Calculated properties

FeMoSi2 (space group P2_1), +2% biaxial strain in the (001) plane, other dimensions held / PBEsol / theoretical energy band gap: 0.0 eV
VCoSi (space group F-43m), +3% biaxial strain in the (001) plane / GW (G₀W₀@PBE) / theoretical energy band gap: 0.7 eV
ordered Ga0.75Al0.25As (space group P3m1), +3.6% uniaxial strain along [0001] / WC / theoretical energy band gap: 0.3 eV [experiment: Ga0.75Al0.25As (alloy, F-43m): band gap 1.81 eV (film, 300 K, direct, reflectivity)]
As3Se2S (space group P-3m1), at 20 GPa / LDA / theoretical energy band gap: 0.0 eV
WSSe (space group Cm) / HSE06@PBE / theoretical energy band gap: 1.3 eV [experiment: WSSe (P3m1): optical gap 1.89 eV (film, 1 layer, 4 K, reflectance contrast and photoluminescence)]
Y2CdSe4 (space group P3m1), at 0.5 GPa / B3LYP / theoretical energy band gap: 1.4 eV
ReNbS2Te2, ultrathin sheet, +2.4% biaxial strain in its plane / PBE / theoretical energy band gap: 0.5 eV
ordered Ge0.5Sn0.5S0.5Te0.5 (space group P4/mmm) / PBEsol / theoretical energy band gap: 0.0 eV
ordered PbS0.75Se0.25 (space group Pmmm) / PBEsol0 / theoretical energy band gap: 1.5 eV
Na2LiInF6 (space group Fm-3m) / HSE06@PBE / theoretical energy band gap: 7.1 eV
ordered Al0.25Ga0.75N (space group Pm) / HSE06@PBE / theoretical energy band gap: 3.5 eV [experiment: Al0.25Ga0.75N (alloy, P63mc): band gap 3.95 eV (film, 106 nm, 300 K, spectroscopic ellipsometry)]
cubic perovskite cesium calcium bromide (space group Pm-3m), at 1.5 GPa / HSE06 / theoretical energy band gap: 5.7 eV
TiV2NbSi8 (space group Pmm2), +2% biaxial strain in the (001) plane, other dimensions held / PBE / theoretical energy band gap: 0.0 eV
MgMn6Sn6 (space group P6/mmm) / LDA / theoretical energy band gap: 0.0 eV
zinc blende cadmium telluride, -0.75% biaxial strain in the (001) plane / LDA / theoretical energy band gap: 0.7 eV [experiment: unstrained CdTe (zinc blende, F-43m): band gap 1.47 eV (298 K)]
SrPbTi2O6 (space group P4/mmm), +1.5% biaxial strain in the (001) plane, other dimensions held / PBEsol / theoretical energy band gap: 1.8 eV [experiment: Pb0.5Sr0.5TiO3 (alloy): optical gap 3.55 eV (film)]
C5SnN8 (space group I-4), at 9 GPa / PBE0@PBE / theoretical energy band gap: 3.0 eV
Ce2SnSiO8 (space group I-4m2), +2% biaxial strain in the (110) plane / PBE0 / theoretical energy band gap: 3.6 eV
Ru4CSi3 (space group R3) / HSE06@PBE (remark: doubtful: the step to a band edge, which was taken from another method's bands, may not hold here) / theoretical energy band gap: 0.4 eV
ordered ZnSe0.5Te0.5 (space group P3m1) / PBE+D3 / theoretical energy band gap: 0.6 eV [experiment: ZnSe0.5Te0.5 (alloy, F-43m): band gap 2.12 eV]
Th2Sb2TeSe (space group P21/m), at 3 GPa / r²SCAN / theoretical energy band gap: 0.0 eV
ZnV2O6 (zinc metavanadate) (space group C2), +2.4% biaxial strain in the (001) plane, other dimensions held / PBE0 (remark: doubtful: this method may have relaxed the cell to another structure than the given one) / theoretical energy band gap: 4.7 eV [experiment: unstrained ZnV2O6 (C2/m): band gap 2.09 eV (powder, diffuse reflectance)]
Y3AlP4 (space group Pm-3m) / PBEsol / theoretical energy band gap: 0.0 eV
GeSi2 (space group Cm) / PBE / theoretical energy band gap: 0.4 eV
Be (beryllium) (space group P6_3/mmc), +1.6% biaxial strain in the (0001) plane / revPBE / theoretical energy band gap: 0.0 eV [experiment: unstrained Be (P63/mmc): band gap 0 eV (a metal, no gap)]
thiospinel CoNi2S4 (space group Fd-3m), +2% biaxial strain in the (100) plane / PBE / theoretical energy band gap: 0.0 eV [experiment: unstrained CoNi2S4 (spinel, Fd-3m): band gap 0 eV (metallic, no gap)]
ordered Ba0.5Sr0.5ZrO3 (space group Fm-3m), +1.12% shear strain between [110] and [001] / PBEsol / theoretical energy band gap: 3.2 eV
Ba2ZrTiO6 (space group Fm-3m) / rev-vdW-DF2 / theoretical energy band gap: 2.3 eV [experiment: Ba2ZrTiO6 (alloy, Pm-3m): band gap 3.3 eV (diffuse reflectance)]
ScPb2BiO6 (space group P4/mmm) / HSE06 / theoretical energy band gap: 1.1 eV
Al5GaP6 (space group P31m), +1.6% biaxial strain in the (0001) plane / LDA / theoretical energy band gap: 1.5 eV
ordered GeTe0.5S0.5 (space group P4/mmm) / LDA / theoretical energy band gap: 0.0 eV
Ni3AgIn6 (space group P3m1), -1.2% biaxial strain in the (11-20) plane / PBE / theoretical energy band gap: 0.0 eV